Simulation summary

r2SCAN+SOC predicts that K2PtS2 [Cmc21] has a CBM effective mass of 0.77 m_0. r2SCAN predicts that Rb2Mg2H4ClF [I4/mmm] (remark: doubtful: the cell and its end members may not have kept one structure) has an E_mix (ref. RbMgH2F and RbMgH2Cl, both P4/mmm) of 24.21 meV/atom. HSE06 predicts that CsRbAsBr5 [Imm2] has a calculated band gap of 3.4 eV. LDA gives Si3Ge2Sn [I-4m2] (+2.4% uniaxial strain along [001], other dimensions held) a strain energy per atom of 4.908 meV/atom and an axial stress under uniaxial loading (tensile positive) of 2.974 GPa. PBEsol gives WIrO4 [Cmmm] (remark: without LO-TO splitting) a top zone-centre optical mode of 741 cm⁻¹. HISS predicts that MgVO3 [Cmcm] has a volume of 14 Å^3/atom. Experimentally, MgVO3 (Cmmm) has a volume of 13.88 Å³/atom (diffraction). B3PW91 gives B20 RuGe [P213] (+1% uniaxial strain along [110], other dimensions held) (remark: doubtful) a calculated band gap of 1.0 eV. Experimentally, unstrained RuGe (B20 cubic, P213) has a band gap of 0.15 eV (ceramic, electrical resistivity). r2SCAN+D3(BJ)-ATM predicts that Hf2PtS5Se [P3m1] (+1% uniaxial strain along [1-100]) has a volume of 22 Å^3/atom. PET-OMAD-S (machine-learned potential) predicts that Lu5InWO12 [P1] has a bulk modulus K of 120 GPa. r2SCAN gives HfVN2 [P-6] an intrinsic resistivity at 300 K of 81 μΩ-cm. PBEsol+DMFT predicts that Ni3AuIn4 [Im-3m] has a largest lasting magnetic moment of any d shell in the paramagnetic regime of 0.043 Bohr magnetons, a largest equal-time local magnetic moment of any d shell of 0.931 Bohr magnetons and a quasiparticle mass enhancement of 1.217. HSE06 predicts that BaLu2O4 [Cmcm] has an E_f of -3.3 eV atom⁻¹.